GLLB-SC run on ilmenite-type magnesium metastannate (R-3) finished: calculated Eg (direct) = 5.178 eV
LAK run on CdTi2SnO6 (R3) finished: calculated energy band gap = 1.70 eV
PBE run on MnFe3 (P2/m) finished: density of states within about 0.2 eV of the Fermi energy = 1.068 states/eV per atom, avg. Fermi velocity vF = 2.616 10⁵ m/s, near-EF spin polarization = 46.68 %, largest on-site spin moment = 2.172 μ_B
LDA run on WMoGe2Si2 (Cmmm), +1.5% shear strain between [100] and [010] finished: density of states within about 0.2 eV of the Fermi energy = 0.180 states/eV per atom
PBEsol run on Hf4AlN3 (P63/mmc) finished: lattice constant a = 3.165 angstrom, cell parameter along the c axis = 24.59 angstrom, theoretical density = 12.19 g/cm3, mean nearest-neighbor separation = 2.313 angstrom, min. Hf–1NN distance = 2.214 angstrom, distance from hafnium to the furthest atom in its first coordination sphere = 2.266 angstrom
PBE+D3(BJ) run on berndtite (tin(IV) sulfide) (P-3m1) finished: lattice constant a = 3.667 angstrom, cell parameter along the c axis = 5.799 angstrom, theoretical density = 4.495 g/cm3, mean nearest-neighbor separation = 2.582 angstrom, min. Sn–1NN distance = 2.582 angstrom, distance from tin to the furthest atom in its first coordination sphere = 2.582 angstrom [observed: a = 3.649 Å (powder X-ray diffraction), density 4.5 g/cm³ (hexagonal)]
LDA run on TaTiRe2 (P2/m) finished: calculated energy band gap = 0.00 eV
HSE06@PBE run on ordered Ga0.2Al0.8Sb (Imm2), +1.5% biaxial strain in (100), no Poisson relaxation (remark: doubtful: the k-mesh, or the interpolation on it, may be too coarse) finished: calculated Eg (direct) = 1.533 eV [observed: Ga0.2Al0.8Sb (alloy, F-43m): band gap 1.49 eV (300 K, cast ingot, p-type 8.6e17 to 2.8e18 cm-3, optical)]
PBE run on Sr2AgCrO4 (P4/mmm) (remark: not the ground state) finished: total magnetic moment per atom = 0.48 μ_B/atom
HSE06 run on Mg4Sn3SiN8 (P3m1) finished: calculated Eg (direct) = 0.874 eV
HSE06@PBE run on ZrSn3S8 (R-3m), +1.5% biaxial strain in the (0001) plane finished: calculated energy band gap = 1.48 eV
PBEsol run on Pb2ZrNbO6 (P4/mmm) finished: lattice constant a = 4.093 angstrom, cell parameter along the c axis = 8.180 angstrom, theoretical density = 8.415 g/cm3, mean nearest-neighbor separation = 2.198 angstrom, min. Nb–1NN distance = 1.987 angstrom, distance from niobium to the furthest atom in its first coordination sphere = 2.047 angstrom